At the SevenNet-l3i5 (machine-learned potential) level, half-Heusler IrTaGe shows a lowest optical-branch frequency at the BZ center (negative for an imaginary mode) of 148.8 cm⁻¹.
According to LDA (VWN), Zn4Se2STe in Pm (remark: doubtful) has a harmonic mean of the directional hole effective masses of 0.326 m₀.
As measured, Bi2Se3 (R-3m) has an electronic permittivity of 29 (in the basal plane). At the r2SCAN meta-GGA level, bismuth selenide (Bi2Se3) in R-3c shows a lowest optical-branch frequency at the BZ center (negative for an imaginary mode) of 30.80 cm⁻¹, a ⟨ε∞⟩ of 15.34 and a polarization-averaged long-wavelength refractive index of 3.917.
At the MACE-MPA-0 (machine-learned potential) level, CuPtHfSi2 in I-4m2 shows an average volume per atom of 15.0 A^3/atom.
As measured, unstrained Cu2GeS3 (Cc) has a band gap of 1.59 eV (exciton photoluminescence). At the GLLB-SC level, monoclinic Cu2GeS3 in Cc (+1.5% biaxial strain in the (010) plane, other dimensions held) shows a calculated band-gap energy of 0.85 eV.
According to r2SCAN-L, AuGeBi in P3m1 has a D(E) averaged from about 0.2 eV below to about 0.2 eV above EF of 0.500 states/eV per atom and an average vF of 10.73 10⁵ m/s.
At the DFT (PBEsol) level, Hf3Sb in Pm-3m shows an average volume per atom of 20.8 A^3/atom.
According to r2SCAN meta-GGA, Ba3S2Se in P-3m1 has a lowest optical-branch frequency at the BZ center (negative for an imaginary mode) of 62.27 cm⁻¹, an average lattice thermal conductivity at 300 K of 4.320 W/m-K, a phonon thermal conductivity perpendicular to the c-axis at 300 K of 4.158 W/m-K, a c-axis lattice thermal conductivity at 300 K of 4.643 W/m-K and an isotopically pure lattice thermal conductivity κ_pure at 300 K, averaged over x, y and z of 4.353 W/m-K.
At the DFT (PBEsol) level, Al3Cu2Rh in P4/mmm shows an average volume per atom of 13.0 A^3/atom.
At the r2SCAN meta-GGA level, NiIr4 in Immm (remark: without LO-TO splitting) shows a highest optical phonon frequency at Γ of 221 cm⁻¹.
At the r2SCAN meta-GGA level, CaLaNi in Cmcm shows a D(E) averaged from about 0.2 eV below to about 0.2 eV above EF of 0.830 states/eV per atom.
According to LAK, Ga4InMgS8 in F-43m (-3% strain along [111], no Poisson relaxation) has a D(E) averaged from about 0.4 eV below to about 0.4 eV above EF of 0.172 states/eV per atom.
Measurements on Ga0.5In0.5P (alloy, F-43m) find a band gap of 1.9 eV (298 K, direct, random alloy (disordered Ga/In)). According to HISS, GaInP2 in P-4m2 (superlattice with a 4 + 4 repeat) has a calculated band-gap energy of 2.17 eV.
At the HSE06 hybrid DFT level, Rh2Y2Mg in Immm (under 1.5 GPa) shows an average volume per atom of 20.4 A^3/atom.
At the OFR2 level, CuRhTi4 in P4/mmm (remark: doubtful: it includes the strain energy of another functional's geometry) shows a formation energy per atom of -0.36 eV/atom.
At the PET-MAD-S 1.6 (machine-learned potential) level, Ag3CuSi2Se6 in P1 (under 1 GPa) shows an average volume per atom of 23.1 A^3/atom.
According to SevenNet-l3i5 (machine-learned potential), Cu2PS4 in I-42m has an average volume per atom of 19.7 A^3/atom.
At the DFT (PBEsol) level, NaLa2FeO6 in R-3 shows a formation energy per atom of -2.48 eV/atom.
At the WC level, Ga2PSb in Pmn21 (remark: doubtful: it includes the strain energy of another functional's geometry) shows a formation energy per atom of -0.19 eV/atom.
At the PET-OMat-S (machine-learned potential) level, CdZnBa4 in Cmmm (remark: without LO-TO splitting) shows a highest optical phonon frequency at Γ of 86 cm⁻¹.
At the DFT-LDA level, Ge2SeTe in R3m (uniaxial [1-100] strain of -1.5%) shows a lowest optical-branch frequency at the BZ center (negative for an imaginary mode) of 58.91 cm⁻¹.
According to r2SCAN meta-GGA, CdZn3Be2Se3STe2 in P1 (remark: doubtful) has a harmonic mean of the directional hole effective masses of 0.328 m₀.
According to DFT (PBEsol), Al4BAs5 in R3m (remark: without LO-TO splitting) has a highest optical phonon frequency at Γ of 624 cm⁻¹.
Experiment gives YVO4 (I41/amd) a band gap of 3.8 eV. At the DFT (PBEsol) level, scheelite-type yttrium orthovanadate shows a calculated band-gap energy of 2.77 eV.